DFT results

Within r2SCAN+SOC, a (10-10)-oriented surface of La3RhAl3Sn2 (No. 189) (19.3 Å thick film) is found to have a WF of 3.0 eV. A (100)-oriented surface of cobalt monogermanide (No. 62) (10.7 Å thick film) was studied in PBEsol+DMFT, where its maximum long-time d-shell magnetic moment in the paramagnetic phase equals 0.795 Bohr magnetons, its largest instantaneous d-shell magnetic moment equals 1.561 Bohr magnetons and its effective mass enhancement equals 2.245. Within r2SCANh, Sr2HfTe4 (No. 55) is found to have a computed largest spacing between adjacent energy levels near the Fermi level of 1.193 eV and a computed occupied-unoccupied gap of 1.193 eV. chalcopyrite zinc tin arsenide (No. 122) was studied in DFT (PBEsol), where its ρ equals 5.543 g/cm³, its avg. NN distance r_NN equals 2.493 Å, its lattice parameter along the a axis equals 5.839 Å, its lattice constant c equals 11.74 Å and its average distance from Zn to its 4 nearest neighbors equals 2.450 Å. When ZnSnAs2 (I-42d) is measured, the density is 5.53 g/cm³ (chalcopyrite, pycnometric) and a = 5.85, c = 11.7 Å.